First-principles data

We ran r2SCAN on β-magnesium silver antimonide and found that its volume is 22.2 Å³/atom. Experimentally, MgAgSb (I-4c2) has a volume of 22.27 Å³/atom (diffraction).

We ran G0W0 from r2SCAN, before the exciton on BaMgAsH (space group No. 157) and found that its calculated band gap by G0W0, before the exciton is 2.59 eV.

We ran r2SCAN on Fe2CoRhN (space group No. 123) and found that its calculated band gap is 0.00 eV.

We ran r2SCAN on Li2EuGe (space group No. 59) and found that its formation energy is -0.49 eV/atom.

We ran HSE06 on Li2CaThSe4 (space group No. 6) and found that its calculated least direct gap is 2.97 eV.

We ran r2SCAN+rVV10 on PbBi2O4 (space group No. 139) and found that its magnetic moment is 0.00 μB/atom.

We ran r2SCAN on CuNi2O3 (space group C2/m) and found that its volume is 9.2 Å³/atom.

When Li2MoO4 (space group I-42d) is calculated with PBE, the magnetic moment is 0.00 μB/atom.

When Ba2BiInSe5 (space group Cmc21) is calculated with r2SCAN, the magnetic moment is 0.00 μB/atom.

We ran r2SCAN+rVV10 on PdICl (space group No. 148) and found that its density is 5.31 g/cm³, its energy above competing phases is 30 meV/atom and its cohesive energy is 2.87 eV/atom.

When Na2HgIn (space group F-43m) is calculated with r2SCAN, the formation energy is -0.24 eV/atom.

When NbMoCl6 (space group C2) (transition: Curie) is calculated with r2SCAN linear response, the Curie-Weiss temperature by linear response is -410 K.

When CaLa4MgAg4 (space group P4/m) is calculated with r2SCAN, the volume is 29.1 Å³/atom.

We ran HSE06 on CaLa2ZrO6 (space group No. 146) and found that its calculated least direct gap is 5.83 eV.

When CuFe3O6 (space group Pc) (species: O2, start: crystal) is calculated with r2SCAN, the mass that the first step gives off as O2 is 2.4 %.

When K3NaW2Tc2O12 (space group No. 122) is calculated with r2SCAN+rVV10, the density is 6.27 g/cm³, the energy above competing phases is 7 meV/atom and the cohesive energy is 5.60 eV/atom.

When β-manganese sulfide (space group No. 216) (transition: Néel) is calculated with r2SCAN+rVV10 fit to orders, mean field, the mean-field Néel temperature by the fit to orders is 485 K.

We ran HSE06 on LuOBr (space group P4/nmm) and found that its calculated band gap is 5.69 eV.

We ran r2SCAN on SrCoSi (space group No. 129) and found that its density is 4.23 g/cm³, its cohesive energy is 4.15 eV/atom and its states at Fermi level is 0.48 per eV per atom.

We ran r2SCAN on Sr2ScTaO6 (space group No. 87) and found that its density is 6.30 g/cm³, its energy above competing phases is -73 meV/atom and its cohesive energy is 6.76 eV/atom.

When DyI3 (space group Cmcm) is calculated with rev-vdW-DF2 (remark: 4f moments left out), the magnetic moment is 0.00 μB/atom.

When cubic cesium zirconium iodide is calculated with r2SCAN+rVV10, the density is 4.76 g/cm³ and the cohesive energy is 3.28 eV/atom.

When KNaV2O6 (space group C2/c) is calculated with r2SCAN+U, the density is 2.63 g/cm³.

When lithium orthogermanate (space group No. 215) is calculated with r2SCANh, the volume is 9.0 Å³/atom. Measurements on Li4GeO4 (Cmcm) find a volume of 9.60 Å³/atom (diffraction).